Simulation summary

Pb₂BO₃Br (space group P321); DSH; calculated energy gap 5.3 eV; vs measured: band gap 3.33 eV (UV absorption edge)
GeS (space group P3m1), -1% biaxial strain in the (0001) plane; HSE12s; calculated energy gap 1.1 eV; vs measured: unstrained GeS (orthorhombic): band gap 1.6 eV (indirect)
Ru₃Rh₂Al₅ (space group P2/m); HSE06 hybrid DFT; calculated energy gap 0.0 eV
RuPt (space group Pm3̄m); r2SCAN+SOC; calculated energy gap 0.0 eV
CaHN (space group I4mm), on the lattice of SrHN; HSE06 hybrid DFT; calculated energy gap 2.6 eV
In₂AlGaSbAs₃ (space group Cm); HSEsol+SOC; calculated energy gap 0.5 eV
Ti₂RuB₂ (space group P4/mbm); DFT-LDA; calculated energy gap 0.0 eV
zincblende MgTe, +2% uniaxial strain along [001], other dimensions held; HSE06 hybrid DFT; calculated energy gap 3.1 eV; vs measured: unstrained MgTe (F-43m): band gap 3.6 eV
Au2Sb (space group Fm-3m); r2SCAN meta-GGA; calculated energy gap 0.0 eV
PdNi₂Ga (space group P4/mmm), +0.8% biaxial strain in the (110) plane; MS-PBEl; calculated energy gap 0.0 eV
SiGe (space group Pmma); optB88-vdW; calculated energy gap 0.2 eV; vs measured: Si0.5Ge0.5 (alloy, amorphous): optical gap 1.45 eV (film, hydrogenated a-Si,Ge:H, about 50 at.% Ge, glow discharge, Tauc plot)
CaInAlTe₄ (space group P4/nbm); r2SCANh+SOC (remark: doubtful: the step to a band edge, which was taken from another method's bands, may not hold here); calculated energy gap 1.1 eV
Ir₃Al₅ (space group P2/m), on the lattice of Ag3Al5; r2SCAN meta-GGA; calculated energy gap 0.0 eV
Ta₂Ti₃CN₄ (space group P3m1); GGA-PBEsol; calculated energy gap 0.0 eV
Mg₂ScAu (space group P4mm); HSE06 hybrid DFT; calculated energy gap 0.0 eV
TaVMoS₆ (space group P3m1); r2SCAN+D3(BJ); calculated energy gap 0.0 eV